First-principles data

Crystal; Space group; Method; Remark; Total magnetic moment per atom [μB/atom]; observed
Co₂GeLaSi; I4mm; DFT-r2SCAN; -; 0.00; -
L21 AlNi₂Zr; -; DFT-r2SCAN; -; 0.00; -
hafnium cadmium tin boride Hf₅Cd₂Sn₃B₆; R3m; DFT-r2SCAN; -; 0.00; -
uranyl metavanadate; C2/m; r2SCAN+rVV10; -; 0.00; -
barium zinc bromide BaZnBr₄; I4₁/a; DFT-r2SCAN; -; 0.00; -
cesium gadolinium oxide Cs₅GdO₄; Cmc2₁; DFT-r2SCAN; the magnetic order is undecided; 0.70; -
scandium palladium arsenide ScPdAs; P4/nmm; r2SCAN+rVV10; -; 0.00; -
lithium platinum chloride Li₂PtCl₆; R3̄; HSE06+D3; -; 0.00; -
K₂MgO₆Se₂; R3̄m; DFT-r2SCAN; -; 0.00; -
cerium cobalt arsenide CeCo₂As₂; I4/mmm; DFT-r2SCAN; the magnetic order is undecided; 0.29; saturation moment per atom 0.2 μB (single crystal, 2 K, magnetization against field)
rubidium calcium bismuth oxide RbCaBi₂O₆; Pmc2₁; DFT-r2SCAN; -; 0.00; -
C₂ClGd₂Zr; P3̄m1; DFT-r2SCAN; the magnetic order is undecided; 2.36; -
ordered Ba₀.₂Ca₀.₈Te; I4/mmm; r2SCAN+rVV10; -; 0.00; -
scandium cadmium oxide Sc₃CdO; Pm3̄m; DFT-r2SCAN; -; 0.00; -
BrIMg; P3̄m1; r2SCAN+rVV10; -; 0.00; -
CaPd₃ intermetallic; P4̄m2; DFT-r2SCAN; -; 0.00; -